Calculated properties

According to CHGNet 0.3.0+D3(BJ) (machine-learned potential), C4H8I4Sn (No. 114) (P = 3 GPa) has a cell volume per atom of 15.3 A^3/atom. Experimentally, C4H8I4Sn (P-421c) at ambient pressure has a volume of 19.25 Å³/atom (298 K, diffraction).